When K2Te (Fm-3m) is measured, the volume is 45.15 Å³/atom (diffraction). At the r²SCAN-L level, antifluorite K$_{2}$Te shows a volume of 44.8 Å³/atom. Measurements on unstrained BeO (P63mc) find a volume of 6.90 Å³/atom (diffraction). At the PBEsol level, BeO (space group F-43m) (-1.5% biaxial strain in the (001) plane) shows a volume of 6.8 Å³/atom. At the HISS level, WAg$_{5}$ intermetallic (space group R32, rhombohedral) shows a volume of 17.1 Å³/atom. According to PET-OMat-S (machine-learned potential), HfTa$_{3}$Nb$_{2}$Au$_{2}$ intermetallic (space group I4mm, tetragonal) has a volume of 18.5 Å³/atom. According to rVV10, NbPt$_{2}$Se$_{3}$Te$_{3}$ (space group P3m1, trigonal) has a volume of 24.9 Å³/atom. Experiment gives CaCO3 (R-3c) at ambient pressure a volume of 12.24 Å³/atom (diffraction). According to PBEsol, calcite CaCO$_{3}$ (external pressure of 4 GPa) has a volume of 11.6 Å³/atom. According to optB88-vdW, ordered K$_{1.5}$Na$_{0.5}$Se (space group P$\bar{4}$m2, tetragonal) has a volume of 34.8 Å³/atom. At the MACE-MPA-0+D3(BJ) (machine-learned potential) level, H$_{4}$SnNCl$_{3}$ (space group R3, rhombohedral) shows a volume of 19.5 Å³/atom. In experiments on MgSiP2 (I-42d) at ambient pressure, the volume is 20.65 Å³/atom (diffraction). At the PBEsol+D3(BJ) level, chalcopyrite MgSiP2 (space group I-42d) (at 1.5 GPa) shows a volume of 19.8 Å³/atom. At the SevenNet-l3i5 (machine-learned potential) level, Mg$_{2}$Co$_{3}$Ga intermetallic (space group R$\bar{3}$m, rhombohedral) (-1% biaxial strain parallel to (0001)) shows a volume of 13.9 Å³/atom. According to PET-OMat-S (machine-learned potential), La$_{2}$Ti$_{4}$Co$_{3}$Ir intermetallic (space group Amm2, orthorhombic) has a volume of 18.5 Å³/atom. According to HSEsol, Al2In2PAsSb2 (space group Fmm2) (-1% uniaxial strain along [100]) has a volume of 27.1 Å³/atom. At the rVV10 level, BiSeBr (space group P6$_{3}$mc, hexagonal) (+1.5% biaxial strain parallel to (0001)) shows a volume of 32.7 Å³/atom. According to r²SCAN, the barium hafnium oxide Ba$_{2}$HfO$_{4}$ (space group I4/mmm, tetragonal) has a volume of 16.7 Å³/atom. At the PBEsol level, Ga$_{4}$AlBN$_{6}$ (space group R3, rhombohedral) (external pressure of 6 GPa) shows a volume of 9.9 Å³/atom. At the AM05 level, the strontium lanthanum niobium oxide Sr$_{2}$LaNbO$_{6}$ (space group C2/m, monoclinic) shows a volume of 15.0 Å³/atom. According to SevenNet-l3i5 (machine-learned potential), TiNbB4 (space group Pmmm) (1 + 1 superlattice) has a volume of 9.0 Å³/atom. At the PET-MAD-S 1.6 (machine-learned potential) level, K$_{2}$HgSiSe$_{4}$ (space group I$\bar{4}$2m, tetragonal) (-1.2% [001] uniaxial strain) shows a volume of 27.3 Å³/atom. According to MACE-MPA-0 (machine-learned potential), the lithium scandium lead oxide LiScPb$_{2}$O$_{6}$ (space group R3, rhombohedral) (+1.6% [11$\bar{2}$0] uniaxial strain) has a volume of 13.2 Å³/atom. Experimentally, Ba2Bi3 (Immm) has a volume of 38.43 Å³/atom (293 K, diffraction). According to r²SCAN, Ba2Bi3 (space group Immm) has a volume of 39.4 Å³/atom. At the PET-MAD-S 1.6 (machine-learned potential) level, Cu$_{4}$Sn intermetallic (space group I4/m, tetragonal) (-0.8% biaxial strain parallel to (001)) shows a volume of 13.5 Å³/atom. At the BEEF-vdW level, LaPdHgGa2 (space group No. 119) shows a volume of 22.0 Å³/atom. At the r²SCAN level, PdInBi (space group P63mc) shows a volume of 24.4 Å³/atom. At the PBEsol level, Zr$_{2}$Co$_{2}$Ag intermetallic (space group Immm, orthorhombic) (-0.75% biaxial strain parallel to (001)) shows a volume of 15.8 Å³/atom. At the PBEsol level, Bi$_{2}$AsS$_{2}$ (space group C2/m, monoclinic) shows a volume of 24.8 Å³/atom. According to PBEsol, the cesium lead iridium hydride CsPbIrH$_{6}$ (space group P3m1, trigonal) has a volume of 15.0 Å³/atom. At the r²SCAN+D3(BJ) level, TaV$_{2}$S$_{5}$Se (space group P3m1, trigonal) (remark: doubtful) shows a volume of 18.5 Å³/atom. According to r²SCAN, the silver indium oxide Ag$_{5}$InO$_{4}$ (space group P2/m, monoclinic) has a volume of 13.9 Å³/atom. According to r²SCAN, Mo2PtRh (space group Pmm2) has a volume of 14.8 Å³/atom. At the PBEsol level, Nb$_{2}$Co intermetallic (space group I4/mcm, tetragonal) (+1.5% biaxial strain parallel to (110)) shows a volume of 15.2 Å³/atom. According to LAK, the barium platinum arsenide BaPt$_{2}$As (space group I$\bar{4}$2d, tetragonal) (external pressure of 1.5 GPa) has a volume of 28.2 Å³/atom. At the PBEsol level, BaSn$_{3}$Pd intermetallic (space group I4mm, tetragonal) shows a volume of 26.4 Å³/atom.